First-principles data

Ga3AlP2As2 (Fmm2) by WC → theoretical bandgap 1.18 eV
Li3SbSe3S (Cm) by HSE06 → theoretical bandgap 2.61 eV
TiF (R-3m), at 6 GPa by HSE06+D3(BJ) → theoretical bandgap 0.00 eV
W2CrSe4Te2 (P3m1) by PBEsol+DMFT (remark: not the ground state) → theoretical bandgap 0.43 eV
AgPF4 (P4/mmm) by TASK → theoretical bandgap 2.02 eV
Ba4As2HBr (R-3m), -1.5% biaxial strain parallel to (0001) by HSE06 → theoretical bandgap 1.86 eV
Ag2KPSe4 (I-42m), in the KAg2PS4 lattice by HSE06 → theoretical bandgap 1.87 eV
ScAlTa2O8 (Cmmm) by GW (G0W0@PBE) → theoretical bandgap 3.98 eV
ordered SnS0.25Se0.5Te0.25 (R3m), in the Pb4SSe2Te lattice by r2SCAN+SOC → theoretical bandgap 0.32 eV
AlB4N5 (I-4m2) by HSE06 → theoretical bandgap 4.66 eV
CuLaSi (P63/mmc), ε_[11-20] = -4.5%, uniaxial by HSE06 → theoretical bandgap 0.00 eV
Ruddlesden-Popper Fe2Sr3O6, under +4.5% shear between [001] and [110] by HSE06 (remark: not the ground state; doubtful) → theoretical bandgap 1.27 eV
B2 AlIr, +0.75% biaxial strain parallel to (110) by M06-SX → theoretical bandgap 0.00 eV
AuNiMg2 (Fm-3m), in the Mg2NiCu lattice by revTPSS → theoretical bandgap 0.00 eV
CsHf2N3 (P-3m1) by GW (G0W0@PBE) → theoretical bandgap 1.81 eV
rhombohedral aluminum carbide (R-3m), ε_[11-20] = +1%, uniaxial by r2SCAN+D4 → theoretical bandgap 1.57 eV; vs lab value: unstrained Al4C3 (R-3m): band gap = 3.0 eV (approximate value)
pyrochlore scandium disilicate, -2% biaxial strain parallel to (111) by DD-RSH-CAM → theoretical bandgap 7.49 eV
zinc-blende InSb (F-43m), +3.6% uniaxial strain along [110], other dimensions held by WC → theoretical bandgap 0.00 eV; vs lab value: unstrained InSb (sphalerite, F-43m): band gap = 0.17 eV (300 K, direct)
ZnCaLi2Rb2Se4 (C222), under +2.25% shear between [010] and [001] by PBE0 → theoretical bandgap 3.71 eV
AlB4N3P2 (R3m), -3% biaxial strain parallel to (0001) by vdW-DF-cx → theoretical bandgap 0.00 eV
Ba2AsPS6 (R3) by r2SCAN+D3(BJ) → theoretical bandgap 1.99 eV
ordered Rb0.5K0.5Br (Fm-3m), in the RbKCl2 lattice by GGA-PBEsol → theoretical bandgap 4.55 eV
Hf2WN3 (I4/mmm) by HSE06 → theoretical bandgap 0.00 eV
Ba2ZrSnO6 (Fm-3m), at 3 GPa by HSE06 → theoretical bandgap 6.10 eV; vs lab value: BaZr0.5Sn0.5O3 (alloy, Pm-3m) at ambient pressure: band gap = 4.2 eV (UV-vis diffuse reflectance at room temperature)
RhZr3 (Pm-3n) by HSE06 → theoretical bandgap 0.00 eV; vs lab value: RhZr3 (phase not stated): band gap = 0 eV (a metal, no gap)
Sb2Se2S (C2/m) by GW (G0W0@r2SCAN) → theoretical bandgap 0.25 eV; vs lab value: Sb2Se2S (alloy, Pnma): band gap = 1.25 eV (nanostructure, optical absorption)
β-TaNO (P21/c), +2% biaxial strain in the (001) plane by HSE06 → theoretical bandgap 3.02 eV; vs lab value: unstrained TaNO (P21/c): band gap = 2.5 eV (approximate value)
Na8SF6 (R-3), in the Ag8SF6 lattice by HSE06 → theoretical bandgap 3.98 eV
ordered KMgAs0.5P0.5 (P4mm), (1,1) superlattice by GW (G0W0@HSE06) → theoretical bandgap 2.67 eV
AgMn2Nb3 (P4/mmm) by HISS → theoretical bandgap 0.00 eV
ordered CsLi2As0.5Sb0.5 (Pmm2) by HSE06 → theoretical bandgap 1.25 eV
ZrPtPdZn (I-4m2) by HSE06 → theoretical bandgap 0.00 eV